La$_{4}$P$_{3}$Se (I4/mmm) by DFT-PBEsol -> enthalpy of formation -1.7 eV/atom
ordered In$_{0.875}$Al$_{0.125}$As (F$\bar{4}$3m) by DFT-HSE06 -> computed band-gap energy 0.7 eV
PdTe2 (P-3m1) by DFT (LDA) -> wavenumber of the lowest-lying optical phonon at the Brillouin zone centre (negative if imaginary) 85.17 1/cm
Ti$_{5}$Mg (P$\bar{6}$m2) by HSE03 (remark: without LO-TO splitting) -> highest-frequency Γ mode without LO–TO splitting 282 1/cm
Bi$_{2}$InTlS$_{4}$ (R$\bar{3}$m), SL with (m, n) = (1, 1) by DFT-r2SCAN -> enthalpy of formation -0.5 eV/atom
perovskite ScGdO$_{3}$, uniaxial [001] strain of -3% by DFT-PBEsol -> cell parameter a 5.765 Å, unit-cell parameter b 7.986 Å, c lattice constant 5.283 Å, density 6.833 g/cm3, mean nearest-neighbour (NN) spacing 2.104 Å, d$_{min}$(Gd–first shell) 2.228 Å [experiment: ScGdO3 (orthorhombic perovskite, Pnma): a = 5.745, b = 7.931, c = 5.481 Å (Pnma setting, powder X-ray diffraction, on the paper's own axes); unstrained ScGdO3 (perovskite, Pnma): density 6.638 g/cm³ (from unit-cell volume)]
MgCd2Hg2S5 (R3m) by PET-OMat-S (machine-learned potential) -> enthalpy of formation -0.6 eV/atom
ordered In$_{0.75}$Ga$_{0.25}$Se$_{0.25}$S$_{0.75}$ (Pm), (001) in-plane biaxial strain of -3%, no out-of-plane cell relaxation by PET-OMat-S (machine-learned potential) -> E$_{strain}$ 6.332 meV per atom, avg. in-plane stress (+ = tension) -1.240 GPa
ordered K$_{0.5}$Na$_{0.5}$Mg$_{0.25}$Zn$_{0.75}$P (Fmm2) by DFT-HSE06 (remark: doubtful) -> reciprocal of the direction-averaged inverse hole effective mass 0.557 m₀
GaSb, [110]–[001] shear strain: +6.75% by revTPSS -> E$_{strain}$ 15.54 meV per atom, tangential stress 2.523 GPa
orthorhombic Sb$_{2}$Se$_{3}$ (Pnma) by SevenNet-0+D3(BJ) (machine-learned potential) -> wavenumber of the lowest-lying optical phonon at the Brillouin zone centre (negative if imaginary) 18.79 1/cm
PtNi (Pm$\bar{3}$m) by vdW-DF3-opt2 (remark: without LO-TO splitting) -> highest-frequency Γ mode without LO–TO splitting 214 1/cm
SnIn$_{2}$Ag (Cm) by optB88-vdW -> mean magnitude of the group velocity on the Fermi surface 9.570 10⁵ m/s
Bi$_{3}$YO$_{4}$Se$_{2}$ (Amm2), (001)-plane biaxial strain: -0.5% by DFT-PBEsol -> wavenumber of the lowest-lying optical phonon at the Brillouin zone centre (negative if imaginary) 68.49 1/cm, mean clamped-ion dielectric constant 10.50, static refractive index n(0) averaged over directions 3.241
BiHfZn (P4/nmm) by r²SCAN+SOC -> atomic volume 22 Å3/atom
CaRb$_{2}$Cl$_{2}$I$_{2}$ (I4/mmm), under 6 GPa pressure by DFT-HSE06 -> computed band-gap energy 5.3 eV